First-principles data

In experiments on PbF4 (I4/mmm), the formation enthalpy is -1.928 eV/atom (single crystal, 298 K). Calculations on PbF<sub>4</sub> [#88] with PBE yield a formation energy from the elements of -1.81 eV/atom.
Calculations on Th<sub>2</sub>CN [#166] with r²SCAN yield a crystallographic density D<sub>x</sub> of 11.05 g/cm^3, a formation energy ΔE<sub>cp</sub> relative to the most competing phases of -4 meV/atom, a cohesive energy of 7.17 eV/atom and a total density of states (TDOS) at E<sub>F</sub> of 0.31 per eV per atom.
Calculations on Rb<sub>2</sub>HgS<sub>2</sub> [#139] with r²SCAN yield a formation energy from the elements of -1.01 eV/atom.
Experiment gives La2GeI2 (P-3m1) a volume of 37.29 Å³/atom (diffraction). Calculations on La<sub>2</sub>GeI<sub>2</sub> [#164] with r²SCAN+D4 yield a volume of 38.3 Å^3/atom.
With r²SCAN+U, we obtain for Co2CrVO8 [Cm] a crystallographic density D<sub>x</sub> of 4.26 g/cm^3 and a formation energy ΔE<sub>cp</sub> relative to the most competing phases of 39 meV/atom.
With r²SCAN, we obtain for Sr2Ni2O5 [Pbam] a calculated energy gap of 0.00 eV.
With r²SCAN+rVV10, we obtain for TlMgBr<sub>3</sub> [#148] a formation energy from the elements of -1.36 eV/atom.
Calculations on clinopyroxene NaFeGe<sub>2</sub>O<sub>6</sub> with r²SCAN+U yield a volume of 11.8 Å^3/atom.
With r²SCAN, we obtain for CaRhF7 [Imma] (remark: the magnetic order is undecided) a total magnetic moment per atom of 0.22 Bohr magnetons per atom.
Calculations on CsNaCuS<sub>3</sub> [#12] with r²SCAN yield a calculated E<sub>g</sub>^dir of 0.91 eV.
With r²SCAN+rVV10, we obtain for MgVO<sub>3</sub> [#2] a largest atom-resolved magnetic moment of 0.72 μ_B, a magnetization of 0.00 T and an energy gain of the FM state over the most stable alternative spin configuration of -14 meV per magnetic atom.
With r²SCAN, we obtain for Fr<sub>2</sub>Cu<sub>3</sub>O<sub>4</sub> [#166] a volume of 19.9 Å^3/atom.
Calculations on NaMnF4 [C2/c] with r²SCAN+U+rVV10 yield a crystallographic density D<sub>x</sub> of 3.57 g/cm^3 and a formation energy ΔE<sub>cp</sub> relative to the most competing phases of 20 meV/atom.
With r²SCAN+rVV10, we obtain for HgGaBS<sub>4</sub> [#82] a calculated energy gap of 1.82 eV.
With r²SCAN+rVV10, we obtain for CaHgF<sub>4</sub> [#141] a crystallographic density D<sub>x</sub> of 6.41 g/cm^3, a formation energy ΔE<sub>cp</sub> relative to the most competing phases of 2 meV/atom and a cohesive energy of 4.05 eV/atom.
Calculations on HfMo [#129] with PBE yield a shear modulus of 62 GPa and a Young's modulus (Y) of 164 GPa.
Calculations on Y4MnFe3O12 [P-1] with r²SCAN yield a largest atom-resolved magnetic moment of 3.80 μ_B, a magnetization of 0.05 T and an energy gain of the FM state over the most stable alternative spin configuration of -201 meV per magnetic atom.
With r²SCAN, we obtain for Mn3Cu3SiP2 [P-62m] (remark: the magnetic order is undecided) a largest atom-resolved magnetic moment of 3.77 μ_B, a magnetization of 0.00 T, a magnitude of the spin polarization at the Fermi level of 0.0 % and an energy gain of the FM state over the most stable alternative spin configuration of -207.9 meV per magnetic atom.
With r²SCAN, we obtain for BaMgZnBi<sub>2</sub> [#10] a formation energy from the elements of -0.62 eV/atom.
Calculations on AlMoCl<sub>6</sub> [#12] with r²SCAN+rVV10 yield a calculated E<sub>g</sub>^dir of 2.53 eV.
Calculations on NaCuS [#129] (spin polarisation off) with r²SCAN yield a formation energy from the elements of -0.76 eV/atom.
Measurements on RbBr (Fm-3m) find a band gap of 7.4 eV (rocksalt). Calculations on rock-salt RbBr [Fm-3m] with HSEsol yield a calculated energy gap of 5.40 eV.
With PBE, we obtain for Mg<sub>3</sub>Nb<sub>6</sub>O<sub>11</sub> [#164] a formation energy from the elements of -2.43 eV/atom.
Calculations on PrCuBi2 [P4/nmm] with r²SCAN yield a crystallographic density D<sub>x</sub> of 9.84 g/cm^3, a formation energy ΔE<sub>cp</sub> relative to the most competing phases of 40 meV/atom and a total density of states (TDOS) at E<sub>F</sub> of 0.34 per eV per atom.